barium strontium hafnium oxide (Ba₂SrHf₂O₇) (I4/mmm), neutral Sr-on-Hf antisite defect, 24-site supercell by SOGGA11-X -> calculated largest eigenvalue gap in the neighborhood of the Fermi level 3.554 eV, calculated ε(lowest unoccupied) − ε(highest occupied) 0.000 eV, total magnetization of the cell 2 μB, largest atomic spin magnetic moment 0.698 μB
magnesium zinc oxide (MgZnO₂) (Pmc2₁), P incorporated on the O sublattice (next to 3 Mg and 1 Zn), 1 of 16 replaced by DD-RSH-CAM -> calculated largest eigenvalue gap in the neighborhood of the Fermi level 2.529 eV, calculated ε(lowest unoccupied) − ε(highest occupied) 2.529 eV, total magnetization of the cell 1 μB, largest atomic spin magnetic moment 0.359 μB; vs experiment: MgZnO2 (alloy, P63mc): band gap 4.5 eV (film)